## TiV2MoO10 in P4, neutral Vac_V center, 28-atom cell
DFT (PBEsol) results
remark: doubtful: differences from other cells or methods may come from unequal k-meshes, smearings or other settings
largest on-site spin moment: 0.371 μ_B

## LaCrS3 in Pnma, (001) surface, 13.0 Å film
DFT (r2SCAN) results
largest on-site spin moment: 2.937 μ_B

## K2VBr6 in Fm-3m, (111) surface, 5.9 Å film
r2SCAN+SOC results
largest on-site spin moment: 1.193 μ_B
maximum absolute m_orb over all atomic sites: 0.168 μ_B

## KAgOsCl6 in P312
DFT (PBEsol) results
largest on-site spin moment: 1.129 μ_B

## Na2Fe2OSe2 in I4/mmm, (100) surface, 4.0 Å film
HSE12s results
largest on-site spin moment: 3.527 μ_B

## fergusonite lanthanum orthoniobate, vanadium replacing lanthanum, 1 in 4
DFT (r2SCAN) results
remark: doubtful: differences from other cells or methods may come from unequal k-meshes, smearings or other settings
largest on-site spin moment: 1.583 μ_B

## Ti4CrAlN2 in P-6m2, neutral Cr_Al center, 32-atom cell
hybrid DFT (HSE06) results
largest on-site spin moment: 3.549 μ_B

## CaGa4O7 in C2/c, C substituting for O (site 2 of 4), 7.14% C
hybrid DFT (HSE06) results
remark: doubtful: two programs disagree under PBEsol
largest on-site spin moment: 1.090 μ_B

## Mg3GaAlN4 in Cc, neutral Ga vacancy, 36-atom cell
BEEF-vdW results
largest on-site spin moment: 0.294 μ_B

## MnV2WO8 in Cmmm
hybrid DFT (HSE06) results
largest on-site spin moment: 4.356 μ_B

## InSnCrF6 in P3
rev-vdW-DF2 results
largest on-site spin moment: 2.799 μ_B

## HfZrVS6 in Cm, sheet, 1 layer
HSE06+D3(BJ) results
largest on-site spin moment: 1.071 μ_B

## PrZnSbO in P4/nmm
hybrid DFT (HSE06) results
largest on-site spin moment: 1.893 μ_B

## SiO2 (silicon(IV) oxide) in P6322, Re_Si center, 25% Re
DFT (r2SCAN) results
remark: doubtful: differences from other cells or methods may come from unequal k-meshes, smearings or other settings
largest on-site spin moment: 0.495 μ_B

## Fr2MoAgBr6 in Fm-3m
DFT (r2SCAN) results
largest on-site spin moment: 2.532 μ_B

## NaCl-type tin telluride, Re substituting for Sn, 1 in every 16 substituted
DFT-LDA results
largest on-site spin moment: 0.542 μ_B

## Ba2FeNbO6 (barium ferroniobate) in Fm-3m
MGGAC results
remark: not the ground state
largest on-site spin moment: 4.199 μ_B

## Ga15NiSb16 in I-43m
DFT (r2SCAN) results
remark: doubtful: the moment doesn't fit the electron count, so bands are partly filled on this k-mesh
largest on-site spin moment: 0.899 μ_B

## InGa3Al4P8 in R3m, neutral V_P center (site 8 of 8), 48-atom cell
DFT (PBEsol) results
largest on-site spin moment: 0.072 μ_B

## Co11PbSi4 in Pm-3m
DFT-LDA results
largest on-site spin moment: 1.266 μ_B
spin-orbit-induced magnetic anisotropy energy (positive for an easy axis): 0.000 meV/atom
E_MCA/V (easy axis positive): 0.000 MJ/m³
orbital magnetic moment of the most magnetic element: 0.063 μ_B

## LuH2O2Cl in Pnma, N_O center (site 1 of 2), 1 in 16
DFT (PBEsol) results
remark: doubtful: the result may have an error that comes from the set-up or the analysis
largest on-site spin moment: 0.243 μ_B

## KMnF3 (potassium trifluoromanganate) in I4/mcm
PBEsol+U results
remark: not the ground state
largest on-site spin moment: 4.658 μ_B
expt.: KMnF3 (Pnma): ordered moment = 4.8 μB (for Mn, 10 K, neutron powder diffraction)

## BaNiSe2O8 in R-3
DFT (PBEsol) results
largest on-site spin moment: 1.582 μ_B

## Sr2CoGe2O7 in P-421m
SOGGA results
largest on-site spin moment: 2.510 μ_B
expt.: ordered moment = 2.81 μB (for Co, 2.5 K, neutron powder diffraction)